Calculated properties

Formula, Space group, Case, measured, Method, Remark, Result
GaAlO3, "R32, #155", in the unit cell of InAlO3, "GaAlO3 (alloy, R-3c): band gap = 6.45 eV (film, XPS energy-loss onset)", PBE0, -, calculated electronic band gap 4.5 eV
TlI, -, "sheet, +3% biaxial strain in its plane", -, DFT (PBE), -, EA 2.7 eV
Ba4V2O9, P63/m, -, -, DFT (r2SCAN), -, magnetization M 0.0 μ_B/atom
Hf3ZrO8, Pmm2, +0.5% uniaxial strain along [001], -, DFT-LDA, -, conduction-band effective mass 0.91 mₑ
AlB2, "P6/mmm, #191", ε_biax = +0.75% in the (10-10) plane, -, PET-OMAD-S (machine-learned potential), -, lowest optical-branch frequency at the BZ center (negative for an imaginary mode) 279.1 cm-1
Zr2WHfSe8, -, free-standing 2D crystal, -, GFN1-xTB (tight binding), -, calculated electronic band gap 0.0 eV
Ta2NbW3, "Cmmm, #65", ε_biax = -2% in the (001) plane, -, PET-OMAD-S (machine-learned potential), -, average volume per atom 16 Å³ per atom
Pb2RuNbO6, "I4/m, #87", -, -, DFT (PBEsol), -, electronic density of states near the Fermi level (within about 0.4 eV) 0.309 states/eV per atom; spin polarization near the Fermi level -55.33 %; maximum site-projected spin moment 0.732 μB
Sn2Ge2S4TeSe3, -, "sheet, +0.8% biaxial strain in its plane", -, DFT (PBEsol), -, average nearest-neighbour interatomic distance 2.538 Å; z_max − z_min of the atomic positions 3.308 Å; longest Ge–X distance (X = first-shell neighbor) 2.737 Å
LaPtCdCu, "F-43m, #216", -, -, SevenNet-l3i5 (machine-learned potential), -, heat of formation -0.5 eV atom⁻¹
CoMgAl4O8, "F-43m, #216", -, -, HSE03, -, calculated electronic band gap 4.8 eV
BiNbTe4, P21/m, at 3 GPa, -, PBE+D3(BJ), -, electronic density of states near the Fermi level (within about 0.4 eV) 0.566 states/eV per atom
La4S5O, Cm, -3.6% biaxial strain in the (001) plane, -, DFT (PBE), -, average volume per atom 25 Å³ per atom
Mg2SnBr6, -, free-standing 2D crystal, -, DFT (PBE), -, a 3.997 Å; b lattice parameter 21.37 Å; average nearest-neighbour interatomic distance 2.736 Å; z_max − z_min of the atomic positions 3.281 Å
ordered Ga0.2In0.8P, "Imm2, #44", pressurized to 0.5 GPa, -, DFT (PBEsol), -, average volume per atom 24 Å³ per atom
RuCo2Cu, "Imm2, #44", uniaxial strain ε = -1.5% along [010], -, DFT (PBEsol), -, average volume per atom 11 Å³ per atom
MgHg2N2, "I4/mcm, #140", -, -, DFT (PBE), -, electronic density of states near the Fermi level (within about 0.2 eV) 0.755 states/eV per atom; relative energy vs. the P-3m1 polymorph 593.6 meV/atom
YAsTeSe, "R3m, #160", -, -, DFT-LDA, -, heat of formation -0.7 eV atom⁻¹
PbCdSe2, "P-6m2, #187", -, -, PBE+D3, doubtful: it includes the strain energy of another functional's geometry, heat of formation -0.3 eV atom⁻¹
ThSi, "P63/mmc, #194", "uniaxial strain ∥ [0001]: +3%, transverse dimensions constant", -, DFT (PBEsol), without LO-TO splitting, ω_max(Γ) 264 cm-1
NbZr3O8, "I4/mmm, #139", -, -, DFT (r2SCAN), -, "elastic stiffness coefficient c44 72.05 GPa; νH 0.315; speed of sound (longitudinal, polycrystalline) 8.061 km s⁻¹; speed of sound (shear waves, polycrystal) 4.191 km s⁻¹; elastic Debye temperature θD 631.4 K"
GeO2, "I41/amd, #141", -, "GeO2 (rutile, P42/mnm): band gap = 4.68 eV (10 K, optical absorption)", revPBE, -, calculated electronic band gap 2.4 eV
Cu3Ti-type Cu3Sn, -, -, volume = 14.05 Å³/atom (diffraction), SevenNet-l3i5 (machine-learned potential), -, average volume per atom 14 Å³ per atom
Sn2OF2, C2/m, -0.5% biaxial strain in the (001) plane, -, rev-vdW-DF2, "doubtful: the k-points may have missed a band edge, or a crossing of bands", calculated electronic band gap 2.4 eV
ordered Sc0.6Ga0.4N, "C2/m, #12", in the unit cell of Sc3Al2N5, -, hybrid DFT (HSE06), -, calculated Eg^dir 2.672 eV
ordered Hg0.5Mg0.5Se0.5Te0.5, "Pmm2, #25", in the unit cell of HgCdSeTe, -, DFT (PBE), -, lowest optical-branch frequency at the BZ center (negative for an imaginary mode) 29.26 cm-1
ReNi4, I4/m, -, -, MACE-MPA-0 (machine-learned potential), -, lowest optical-branch frequency at the BZ center (negative for an imaginary mode) 165.1 cm-1
MnNi4Co5, "P3m1, #156", uniaxial strain ε = +1.5% along [1-100], -, DFT (PBEsol), -, average volume per atom 10 Å³ per atom
Cu6SbAsSe8, "Amm2, #38", ε_biax = +1.5% in the (001) plane, -, DFT (r2SCAN), -, longest As–X distance (X = first-shell neighbor) 2.493 Å; lattice strain perpendicular to the (001) planes -1.942 %
ordered AuGa0.5Al1.5, "Pmmm, #47", -, -, PET-OMat-S (machine-learned potential), -, average volume per atom 19 Å³ per atom
Ti3NbSe8, "Pm-3m, #221", pressurized to 4.5 GPa, -, DFT (PBE), doubtful, electronic density of states near the Fermi level (within about 0.4 eV) 1.017 states/eV per atom; spin polarization near the Fermi level 31.60 %
HfZrTiN3, "Imm2, #44", ε_biax = -0.8% in the (001) plane, -, DFT-LDA, -, electronic density of states near the Fermi level (within about 0.2 eV) 0.383 states/eV per atom